Calculated properties

- NiPt [No. 12]: HSE06 density of states within about 0.4 eV of the Fermi energy 0.292 states/eV per atom, degree of spin polarisation around EF -8.30 %, highest spin magnetic moment among all atomic sites 1.171 μ_B [observed: Ni0.5Pt0.5 (alloy, Fm-3m): ordered moment 0.28 μB (for Ni, magnetic diffuse neutron scattering)]
- Ta4V3 [P6/mmm]: v2-sregTM density of states within about 0.4 eV of the Fermi energy 1.024 states/eV per atom
- ScPt2Zn3 [No. 65]: WC density of states within about 0.4 eV of the Fermi energy 0.502 states/eV per atom
- GaIn4AsN4 [No. 8]: r²SCAN density of states within about 0.4 eV of the Fermi energy 0.075 states/eV per atom, largest normal-mode wavenumber at the simulation cell's Brillouin-zone center 599.4 1/cm, ΔH_mix relative to GaIn4N5 (Imm2) and GaIn4As5 (Imm2) 111.6 meV per atom
- Zr2CuPdAl2 [No. 12]: AM05 (remark: doubtful: a missing or small moment may come from starting with too little spin, or none) density of states within about 0.4 eV of the Fermi energy 0.992 states/eV per atom, highest spin magnetic moment among all atomic sites 0.000 μ_B
- HfNb2Ni6Ga3 [No. 71]: LDA density of states within about 0.4 eV of the Fermi energy 0.668 states/eV per atom
- MgMo2O4 [No. 227]: PBEsol+SOC density of states within about 0.4 eV of the Fermi energy 0.481 states/eV per atom
- PtNi3 [No. 166]: SOGGA11 density of states within about 0.4 eV of the Fermi energy 1.677 states/eV per atom, degree of spin polarisation around EF -53.98 %, highest spin magnetic moment among all atomic sites 0.710 μ_B
- ZrNbVN3 [No. 182]: LDA density of states within about 0.4 eV of the Fermi energy 0.484 states/eV per atom, highest spin magnetic moment among all atomic sites 0.000 μ_B
- ordered Y2Co2In0.5Ga0.5 [No. 12]: HSE06 (remark: doubtful: it relaxed to a cell whose proportions differ from the given one's by over 8%) density of states within about 0.4 eV of the Fermi energy 0.443 states/eV per atom, degree of spin polarisation around EF -14.23 %, highest spin magnetic moment among all atomic sites 1.924 μ_B, ΔH_mix relative to Y2Co2Ga (Immm) and Y2Co2In (Immm) -120.4 meV per atom
- TaPd3 [Fmmm]: r²SCAN density of states within about 0.4 eV of the Fermi energy 0.366 states/eV per atom
- TiRhCu2Al8 [No. 89]: PBEsol density of states within about 0.4 eV of the Fermi energy 0.487 states/eV per atom
- Bf-titanium monoboride: LDA density of states within about 0.4 eV of the Fermi energy 0.581 states/eV per atom
- Zr3Ti6CN2 [No. 12], +0.8% biaxial strain parallel to (001): PBEsol density of states within about 0.4 eV of the Fermi energy 0.724 states/eV per atom, strain energy per atom 1.641 meV per atom, direction-averaged in-plane stress σip (positive for tension) 2.171 GPa
- SrGaB2S3O3 [No. 1]: TM density of states within about 0.4 eV of the Fermi energy 0.187 states/eV per atom
- CdZrZn [P4/nmm]: PBEsol density of states within about 0.4 eV of the Fermi energy 0.514 states/eV per atom, largest normal-mode wavenumber at the simulation cell's Brillouin-zone center 206.8 1/cm